GeNi2Si, (100) thin film, with a thickness of about 9 Å; r²SCAN; DOS near EF (about ±0.2 eV) 0.321 states/eV per atom
monoclinic Co4NiPt2 (C2/m); GGA-PBEsol; unit-cell parameter a 8.509 Å; unit-cell parameter b 2.610 Å; unit-cell parameter c 7.542 Å; crystallographic density Dx 13.61 g/cm^3; average nearest-neighbor distance 2.458 Å; interaxial angle β in the conventional cell 94.11 deg
Ga4Al2N4SbP (Cm); MACE-MPA-0 (machine-learned potential); B0 62 GPa
trigonal HfPtSe4 (P-3m1), Sb dopant on a Se site (next to 3 Pt), 25% Sb doping; r2SCAN+rVV10; DOS near EF (about ±0.4 eV) 0.407 states/eV per atom
Br3Cl3Cr2, two-dimensional structure; RPBE+U (remark: doubtful); average electron effective mass 6.67 m_0
monoclinic Mo3S4Te4V (Pm); PET-MAD-S 1.6 (machine-learned potential) (remark: doubtful: it includes the strain energy of another functional's geometry); mixing energy relative to VMo3Te8 and VMo3S8 in the Pm structure -12.10 meV atom⁻¹
orthorhombic O2Ti (Pnma), (001) surface plane, d_slab = 18.1 Å; WC; conduction band minimum below the vacuum level 3.87 eV [experimental value: O2Ti (phase not stated): electron affinity 4.1 eV (from conduction band minimum versus vacuum)]
Hg3AsSe4I (P63mc), sheet, 1 layer; GLLB-SC; computed band gap 3.05 eV [experimental value: Hg3AsSe4I (P63mc): optical gap 2.13 eV (taken as an indirect gap, at an unstated temperature, from a Tauc plot of absorption, on a single crystal)]
orthorhombic Mg3OS3Zn (Amm2); SevenNet-0 (machine-learned potential) (remark: doubtful: the cell and its end members may not have kept one structure); mixing energy relative to Mg3ZnO4 and Mg3ZnS4 in the Cmmm structure 35.05 meV atom⁻¹
Si3C (R3m), (11-20) surface, 9.9 Å film; GGA-PBE (remark: doubtful); DOS near EF (about ±0.2 eV) 0.311 states/eV per atom
rock salt NSc; LAK; computed band gap 0.56 eV [experimental value: band gap 1.2 eV (rock salt, ARPES)]
triclinic Pd2Pt2SSe6Te (P1); PET-OMat-S (machine-learned potential) (remark: doubtful: it includes the strain energy of another functional's geometry); mixing energy relative to PtPdSe3S and PtPdSe3Te in the P21 structure 0.006 meV atom⁻¹
ThPt2Si2 (Immm), neutral N interstitial, under -1.2% of biaxial strain in the (100) plane, 25-atom cell, from the pure elements; PET-MAD-S 1.6 (machine-learned potential); defect formation energy 0.75 eV
monoclinic Ge7Si2Sn (Cm); GFN1-xTB (tight binding); DOS near EF (about ±0.4 eV) 0.082 states/eV per atom
β-tin-type InSb, (100) surface plane, d_slab = 14.9 Å; GGA-PBE; vacuum work function 4.32 eV [experimental value: InSb (F-43m): work function 4.62 eV]
monoclinic Al6AsP3Sb2 (C2); GGA-PBE; computed band gap 0.82 eV
tetragonal CsI3Pb (I4/mcm), S dopant on an I site (4-fold site), 16.7% S doping; WC (remark: doubtful); total spin moment ms of the cell 0.000 Bohr magnetons; largest on-site spin moment 0.000 Bohr magnetons
CdMgScSr, (110) thin film, roughly 8 Å in thickness, outermost Sr sites occupied by Ca; DFT-LDA; DOS near EF (about ±0.2 eV) 1.236 states/eV per atom
trigonal Al4S3Se (P3m1), neutral Al vacancy defect (site 3 of 4), relative to the pure elements, supercell of 32 atoms; PBEsol+D3 (remark: doubtful: it includes the strain energy of another functional's geometry); defect formation energy 2.95 eV
cubic STe3Zn4 (P-43m); GGA-PBE; highest Gamma-point phonon wavenumber of the calculated cell 240.9 cm-1; mixing energy relative to ZnTe and ZnS in the F-43m structure 42.75 meV atom⁻¹
Sr2AgO4 (I4/mmm), (001) surface, 6.2 Å film; DFT-LDA; vacuum work function 4.44 eV
monoclinic GeN4Si2 (P21/m); PET-OMat-S (machine-learned potential); mixing energy relative to Si3N4 and Ge3N4 in the P63/m structure 8.018 meV atom⁻¹
TaWS4 (P1); optB88-vdW; volume per atom 18.8 Å3/atom
S3SeSn2, two-dimensional structure; r2SCAN+D3(BJ); conduction band minimum below the vacuum level 5.20 eV